Simulation summary

* SrPt₃In₂ [P6/mmm, #191]: r²SCAN volume 21 Å³ per atom
* CuBe [Cmcm]: r²SCAN volume 10 Å³ per atom; vs experimental value: CuBe (Pm-3m): volume = 9.82 Å³/atom (diffraction)